DyZrSb in I4/mmm; r2SCAN (remark: 4f moments left out; the magnetic order is undecided); maximum local moment m_max 0.05 Bohr magnetons; magnetization 0.03 T; abs(P(EF)) 11 %; E(lowest non-FM order) − E(FM) 0.0 meV per magnetic atom [lab value: ordered moment = 4.6 μB (powder, for Dy, 2 K, neutron diffraction)]
Zn2Mn6CN in P4/mmm, tetragonal; r2SCAN (remark: the magnetic order is undecided); maximum local moment m_max 3.27 Bohr magnetons; magnetization 0.54 T; abs(P(EF)) 15 %; E(lowest non-FM order) − E(FM) -18 meV per magnetic atom
Mn4Co11Ge5 (manganese cobalt germanide) in R-3m, rhombohedral; r2SCAN; maximum local moment m_max 3.29 Bohr magnetons; magnetization 1.31 T; abs(P(EF)) 27 %; E(lowest non-FM order) − E(FM) 27 meV per magnetic atom
LaMo5O8 (lanthanum molybdenum oxide) in P21/c, monoclinic; HSE06 (remark: the magnetic order is undecided); maximum local moment m_max 0.55 Bohr magnetons; magnetization 0.00 T; E(lowest non-FM order) − E(FM) -1 meV per magnetic atom